Calculated properties

Calculations on Al$_{4}$W$_{5}$ (space group P-3m1) with MS-B86bl yield a density of states within about 0.2 eV of the Fermi level of 0.786 states/eV per atom.
Calculations on Ga$_{4}$N$_{3}$P (space group Cm) with GFN1-xTB (tight binding) yield a volume of 15.4 Å³/atom.
Calculations on Hf2WS2Se4 (space group Cm) with rev-vdW-DF2 yield a mean distance from the W site to its 6 nearest neighbours of 2.525 Å.
Experimentally, CO2 (alpha-CO2 (cubic), Pa-3) has a highest zone-centre phonon of 2344 cm⁻¹ (film, 65 K, infrared transmission spectroscopy). With HSE06+D3, we obtain for CO$_{2}$-III (space group Cmce) ((010) biaxial strain, ε = +0.75%) (remark: without LO-TO splitting) a highest zone-center phonon frequency of 2452 cm-1.
With PET-MAD-S 1.6 (machine-learned potential), we obtain for Ti$_{3}$Mo$_{5}$ (space group P4/mmm) a formation energy of -0.15 eV/atom.
Calculations on Mo5CoPd3Pt (space group Pmm2) with PBEsol yield a volume of 14.3 Å³/atom.
With TASK, we obtain for double perovskite Sr$_{2}$AlTaO$_{6}$ (space group Fm-3m) (+2% [110] uniaxial strain) a median energy of the optical transitions of 11.10 eV.
With GLLB-SC, we obtain for 1T-PtS$_{2}$ (space group P-3m1) ((10-10) biaxial strain, ε = +1%) (remark: doubtful) a mean electron effective mass of 0.32 m_e.
Calculations on LaTlSe$_{2}$ (space group R-3m) with GW (G0W0@PBE) yield a calculated band gap of 2.81 eV.
Calculations on YGaI$_{2}$Cl$_{2}$ (space group P-1) ((001) biaxial strain, ε = -1%) with rVV10 yield a calculated band gap of 1.66 eV.
With HSE06, we obtain for SrB$_{2}$MnO$_{6}$ (space group R-3) (parallel (FM) spin order) a largest spin moment on one atom of 2.962 μB.
With r2SCAN, we obtain for Ga$_{4}$AlInN$_{6}$ (space group R3) a mean electron effective mass of 0.19 m_e.
Calculations on Zr$_{3}$Au$_{2}$In (space group P4/mmm) (uniaxially strained by +2% along [001], zero transverse strain) with r2SCAN-L yield a density of states within about 0.2 eV of the Fermi level of 0.934 states/eV per atom and a uniaxial stress, positive in tension of 3.111 GPa.
With PBEsol, we obtain for Ta$_{2}$TiWCo$_{8}$ (space group P-4m2) (under 6 GPa) a volume of 11.7 Å³/atom.
With rVV10, we obtain for TiBrI$_{2}$ (space group Ama2) (+1% [010] uniaxial strain) (remark: doubtful) an energy relative to the unstrained cell of 0.259 meV/atom and a uniaxial stress, positive in tension of 0.238 GPa.
With evGW+BSE, we obtain for KTlCl4 (space group I41/a) (+4.5% biaxial strain in the (100) plane) a binding energy of the lowest direct exciton of 1.703 eV, an energy of the lowest bright exciton of 4.424 eV and a refractive index at 589 nm with excitons of 1.661.
Calculations on Ag6SeO6 (space group R-3) (-1% biaxial strain in the (11-20) plane) with PET-OMat-S (machine-learned potential) yield a volume of 14.3 Å³/atom.
In experiments on PbTe (Fm-3m), the volume is 33.36 Å³/atom (120 K, diffraction). Calculations on rocksalt PbTe with r2SCAN+rVV10 yield a volume of 34.3 Å³/atom.
Calculations on RhPdAs (space group P4/nmm) (uniaxially strained by +1.6% along [100], zero transverse strain) with LDA yield a calculated band gap of 0.00 eV.
Calculations on OsS$_{2}$Br$_{12}$ (space group C2/m) with MS0 yield a largest spin moment on one atom of 1.420 μB.
Calculations on VP$_{2}$O$_{6}$F$_{2}$ (space group P-3) with r2SCAN+D3(BJ) yield a formation energy of -2.60 eV/atom.
With PBEsol, we obtain for Rb3TaTe4 (space group I-43m) a calculated smallest direct gap of 1.304 eV.
With PET-OMat-S (machine-learned potential), we obtain for TlMnOSe (space group P4/nmm) (remark: without LO-TO splitting) a highest zone-center phonon frequency of 377 cm-1.
With SevenNet-0 (machine-learned potential), we obtain for Ru$_{2}$BiO$_{6}$ (space group P-31m) ((0001) biaxial strain, ε = +2%) a volume of 12.9 Å³/atom.
Calculations on Hf$_{3}$CoNi$_{2}$Si$_{3}$ (space group P3m1) (+1.5% [0001] uniaxial strain) with PBEsol yield a volume of 16.0 Å³/atom.
With r2SCAN, we obtain for NaLaTi$_{2}$O$_{6}$ (space group P4/mmm) (-1.6% [110] uniaxial strain) a volume of 11.6 Å³/atom.
Experimentally, BaBiO3 (C2/m) has a volume of 16.35 Å³/atom (diffraction). With MACE-MPA-0 (machine-learned potential), we obtain for monoclinic BaBiO$_{3}$ (space group C2/m) a volume of 17.2 Å³/atom.
Calculations on Ta4Os2NiPdSn4 (space group I-4) (+1.5% biaxial strain in the (001) plane) with r2SCAN0+SOC yield a calculated band gap of 1.34 eV.
With LDA, we obtain for Co$_{2}$CuAl (space group P4/mmm) a density of states within about 0.2 eV of the Fermi level of 1.179 states/eV per atom, a mean Fermi velocity of 1.973 10⁵ m/s, a spin polarisation near the Fermi level of -74.39 % and a largest spin moment on one atom of 1.032 μB.
Calculations on wurtzite CuH ((0001) biaxial strain, ε = -1.2%) with SevenNet-l3i5+D3(BJ) (machine-learned potential) yield an energy relative to the unstrained cell of 0.855 meV/atom and a mean in-plane stress, positive in tension of -1.416 GPa.
With PBEsol, we obtain for HfCuIr$_{2}$Co$_{2}$Al$_{2}$ (space group P-4m2) ((001) biaxial strain, ε = +3%) a density of states within about 0.2 eV of the Fermi level of 0.425 states/eV per atom, an energy relative to the unstrained cell of 18.96 meV/atom and a mean in-plane stress, positive in tension of 7.954 GPa.
With PBEsol, we obtain for Gd$_{2}$Ni$_{8}$GaGe (space group Immm) a volume of 13.6 Å³/atom.